DFT results

LDA run on trigonal CaMn2O8 (P-3m1) (remark: doubtful: it includes the strain energy of another functional's geometry) finished: formation energy from the elements = -1.9 eV per atom
MACE-MPA-0+D3(BJ) (machine-learned potential) run on tetragonal Bi4Ti3O12 (I4/mmm) finished: formation energy from the elements = -2.3 eV per atom
GGA-PBEsol run on monoclinic Sc4CoRh5Sn4 (Pm) finished: formation energy from the elements = -0.8 eV per atom
HSE run on cubic LiNbIrGa (F-43m) finished: formation energy from the elements = -0.8 eV per atom
r²SCAN run on In5P3As2 (C2) finished: formation energy from the elements = -0.4 eV per atom
MACE-MPA-0 (machine-learned potential) run on monoclinic Ag3Rh3Co6Al4 (Cm) finished: formation energy from the elements = -0.1 eV per atom
LDA run on tetragonal BaCa3S4 (P4/mmm) (remark: doubtful: it includes the strain energy of another functional's geometry) finished: formation energy from the elements = -2.2 eV per atom
SevenNet-l3i5 (machine-learned potential) run on tetragonal CrMn2Al5 (I4/mmm) finished: formation energy from the elements = -0.2 eV per atom
r²SCAN run on LuNbSe4 (C2/c) finished: formation energy from the elements = -1.2 eV per atom
LDA run on W5Te8 (C2/m) (remark: doubtful: it includes the strain energy of another functional's geometry) finished: formation energy from the elements = 0.1 eV per atom
LDA run on HgRhSi2 (P4/nmm) (remark: doubtful: it includes the strain energy of another functional's geometry) finished: formation energy from the elements = -0.2 eV per atom
r2SCAN-L run on Cd2ZnS3 (I4/mmm) (remark: doubtful: it includes the strain energy of another functional's geometry) finished: formation energy from the elements = -0.7 eV per atom
LAK run on tetragonal HgGaC4N4S4 (I-4) (remark: doubtful: it includes the strain energy of another functional's geometry) finished: formation energy from the elements = 0.0 eV per atom
PET-MAD-S 1.6 (machine-learned potential) run on trigonal Mg2SnS2Te (P3m1) finished: formation energy from the elements = -1.0 eV per atom
r²SCAN run on monoclinic Ir7Ga3 (C2/m) (remark: doubtful: it includes the strain energy of another functional's geometry) finished: formation energy from the elements = 0.0 eV per atom
PET-OMat-S (machine-learned potential) run on rhombohedral TaB2 (R-3m) finished: formation energy from the elements = -0.6 eV per atom [expt.: TaB2 (hexagonal, P6/mmm): formation enthalpy = -209.2 kJ/mol (298 K)]
r²SCAN run on Ta2Nb2Ru5Co (P-1) finished: formation energy from the elements = -0.3 eV per atom
r²SCAN run on orthorhombic Co6AgAl2 (Fmmm) (remark: doubtful: it includes the strain energy of another functional's geometry) finished: formation energy from the elements = 0.0 eV per atom
MACE-MPA-0+D3(BJ) (machine-learned potential) run on cubic perovskite NaTaO3 finished: formation energy from the elements = -2.8 eV per atom [expt.: NaTaO3 (orthorhombic perovskite, Pnma): formation enthalpy = -1378 kJ/mol (powder, 298 K, oxide melt solution calorimetry with thermochemical cycle)]
HSE run on tetragonal LuMoO4 (I4_1/amd) (remark: doubtful: it includes the strain energy of another functional's geometry) finished: formation energy from the elements = -2.6 eV per atom
OFR2 run on Au2Si (Fm-3m) finished: formation energy from the elements = 0.0 eV per atom
BEEF-vdW run on tetragonal Ir2Mo2Si3Ge (P4mm) finished: formation energy from the elements = -0.2 eV per atom
r2SCAN+rVV10 run on orthorhombic Rb2FeSe2 (Ibam) (remark: doubtful: it includes the strain energy of another functional's geometry) finished: formation energy from the elements = -1.0 eV per atom
SevenNet-l3i5 (machine-learned potential) run on cubic PdCo4Ag (F-43m) finished: formation energy from the elements = 0.2 eV per atom
r²SCAN run on monoclinic Pd6Au5Cd (P2/m) finished: formation energy from the elements = -0.2 eV per atom
GGA-PBEsol run on Sn2BiScSe5 (Cmc21) finished: formation energy from the elements = -0.7 eV per atom
r²SCAN run on orthorhombic W2MoCo3 (Pmm2) finished: formation energy from the elements = 0.3 eV per atom
r2SCAN+SOC run on monoclinic SrBa2YTe4 (P2/m) finished: formation energy from the elements = -1.9 eV per atom
r2SCAN+D3(BJ) run on ZrTi3Te8 (R-3m) finished: formation energy from the elements = -0.9 eV per atom
GGA-PBEsol run on Li2Ta2Se3S (P3m1) finished: formation energy from the elements = -1.1 eV per atom
r²SCAN run on Sc2TeSe (Cm) finished: formation energy from the elements = -1.5 eV per atom
GGA-PBEsol run on tetragonal MnAu3 (I4/mmm) (remark: not the ground state) finished: formation energy from the elements = 0.0 eV per atom